{"formula": "monoclinic NaReO4 (sodium perrhenate)", "sg": "#14", "xc": "r2SCAN+rVV10", "shear modulus [GPa]": 9, "Young's modulus [GPa]": 23}
{"formula": "CuAu-type MgIn", "xc": "r²SCAN", "volume [Å³ per atom]": 22.7, "experiment": "volume 23.03 Å³/atom (diffraction)"}
{"formula": "orthorhombic Ni2PdP", "sg": "#63", "xc": "r2SCAN, at 300 K with vibrations", "volume at 300 K with vibrations by r2SCAN [Å³ per atom]": 11.99}
{"formula": "monoclinic C2SF6", "sg": "#11", "xc": "derived from diffusion Monte Carlo on cohesion (with LDA's fixed nodes) and from the RPA on formation and cohesion (on r2SCAN's orbitals)", "shortfall of the RPA's cohesive energy [eV per atom]": 0.33}
{"formula": "L10 iron palladium", "case": "(110)-oriented surface", "xc": "r²SCAN", "surface energy [J/m²]": 1.95}
{"formula": "Y3ZnIn2", "sg": "P4/mmm", "case": "(111) surface", "xc": "GGA-PBEsol", "surface energy [J/m²]": 1.21}
{"formula": "tetragonal Sc2V2C3", "sg": "#123", "case": "double counting: fixed, bands: r2scan, kelvin: 600", "xc": "r2SCAN+DMFT at 600 K with a fixed double counting", "magnetic ions' share of the states at the poorer edge of the gap by DMFT, taken as 0 if there is no gap or a wide band sets it [%]": 0.00}
{"formula": "β-Si3N4", "sg": "P63/m", "xc": "r2SCAN+rVV10", "volume [Å³ per atom]": 10.4, "experiment": "volume 10.40 Å³/atom (295 K, diffraction)"}
{"formula": "rhombohedral MgAl10O16", "sg": "#160", "xc": "diffusion Monte Carlo on cohesion (with LDA's fixed nodes, against r2SCAN)", "correction by diffusion Monte Carlo to the cohesive energy [eV per atom]": 0.01}
{"formula": "orthorhombic NiSeO4 (nickel selenate)", "sg": "#63", "xc": "r2SCAN+U", "energy of formation [eV per atom]": -0.99}
{"formula": "tetragonal LiZnPS4 (lithium zinc thiophosphate)", "sg": "#82", "xc": "r²SCAN", "calculated band gap [eV]": 3.08, "experiment": "band gap 3.38 eV (powder, optical gap)"}
{"formula": "orthorhombic GdCo2Ni2B", "sg": "#35", "xc": "r²SCAN", "calculated band gap [eV]": 0.00}